Within HISS+SOC, trigonal MoV2 (space group P-3m1) is found to have a density of states N(E) averaged over approximately EF ± 0.2 eV of 0.662 states/eV per atom and a Fermi-surface average of vF of 4.707 10⁵ m/s. Within OFR2, cubic Ga2Sc6N (space group Fm-3m) ((001) biaxial strain, ε = +1%) is found to have a density of states N(E) averaged over approximately EF ± 0.2 eV of 0.947 states/eV per atom. Within rev-vdW-DF2, tetragonal Sn3Zn (space group I4/mmm) (remark: doubtful) is found to have a density of states N(E) averaged over approximately EF ± 0.2 eV of 0.488 states/eV per atom and a Fermi-surface average of vF of 11.38 10⁵ m/s. monoclinic FeC2N2S2 (space group C2/m) (ε_[100] = +0.75%, uniaxial) was studied in rVV10 (remark: not the ground state), where its density of states N(E) averaged over approximately EF ± 0.2 eV equals 0.400 states/eV per atom, its spin polarization ratio near the Fermi energy equals -93.34 %, its maximum atom-resolved spin moment equals 3.241 μ_B, its E(ε) − E(0) equals 0.314 meV per atom and its longitudinal stress in uniaxial tension (+) or compression (−) equals 0.789 GPa. When unstrained FeC2N2S2 (C2/m) is measured, the ordered moment is 4.95 μB (for Fe, 10 K, neutron powder diffraction). tetragonal Cu2PtMn (space group I4/mmm) (ε_[110] = +3%, uniaxial) was studied in DFT (r2SCAN), where its density of states N(E) averaged over approximately EF ± 0.2 eV equals 0.339 states/eV per atom, its Fermi-surface average of vF equals 7.170 10⁵ m/s, its spin polarization ratio near the Fermi energy equals -26.43 %, its maximum atom-resolved spin moment equals 4.093 μ_B, its E(ε) − E(0) equals 5.923 meV per atom and its longitudinal stress in uniaxial tension (+) or compression (−) equals 4.479 GPa. Within BEEF-vdW, hexagonal CdSrSi (space group P63/mmc) is found to have a density of states N(E) averaged over approximately EF ± 0.2 eV of 0.165 states/eV per atom. Within PBEsol+SOC, orthorhombic TaBe (space group Cmcm) is found to have a density of states N(E) averaged over approximately EF ± 0.2 eV of 0.737 states/eV per atom and a Fermi-surface average of vF of 3.941 10⁵ m/s. Nb3Au (space group Cmmm) was studied in r²SCAN+rVV10, where its density of states N(E) averaged over approximately EF ± 0.2 eV equals 0.705 states/eV per atom and its Fermi-surface average of vF equals 4.608 10⁵ m/s. Within DFT (PBEsol), cubic PdV6Sb (space group Pm-3) (remark: doubtful: two programs disagree under PBEsol) is found to have a density of states N(E) averaged over approximately EF ± 0.2 eV of 1.700 states/eV per atom. Within DFT (LDA), orthorhombic CuPtLa2 (space group Amm2) is found to have a density of states N(E) averaged over approximately EF ± 0.2 eV of 0.950 states/eV per atom and a Fermi-surface average of vF of 3.571 10⁵ m/s. Within hybrid DFT (HSE06), monoclinic Pt2NbSe4Te2 (space group C2/m) (using the VPt2Se4Te2 cell parameters) is found to have a density of states N(E) averaged over approximately EF ± 0.2 eV of 0.681 states/eV per atom. Within DFT (LDA), rhombohedral CdHg3SSe3 (space group R3m) is found to have a density of states N(E) averaged over approximately EF ± 0.2 eV of 0.474 states/eV per atom. Within rev-vdW-DF2, cubic AlCu4Sc (space group F-43m) is found to have a density of states N(E) averaged over approximately EF ± 0.2 eV of 0.179 states/eV per atom. Within DFT (r2SCAN), orthorhombic Pd2Nb (space group Immm) ((100) biaxial strain, ε = -3%) is found to have a density of states N(E) averaged over approximately EF ± 0.2 eV of 0.578 states/eV per atom, a Fermi-surface average of vF of 5.112 10⁵ m/s, an E(ε) − E(0) of 28.89 meV per atom and an average in-plane normal stress (+ tensile, − compressive) of -9.421 GPa. orthorhombic PtCr5 (space group Cmmm) was studied in DFT (r2SCAN) (remark: doubtful), where its density of states N(E) averaged over approximately EF ± 0.2 eV equals 0.410 states/eV per atom, its spin polarization ratio near the Fermi energy equals 73.07 % and its maximum atom-resolved spin moment equals 3.099 μ_B. rhombohedral vanadium diboride (VB2) (space group R-3m) (using the WB2 cell parameters) was studied in DFT (r2SCAN), where its density of states N(E) averaged over approximately EF ± 0.2 eV equals 0.537 states/eV per atom and its Fermi-surface average of vF equals 4.034 10⁵ m/s.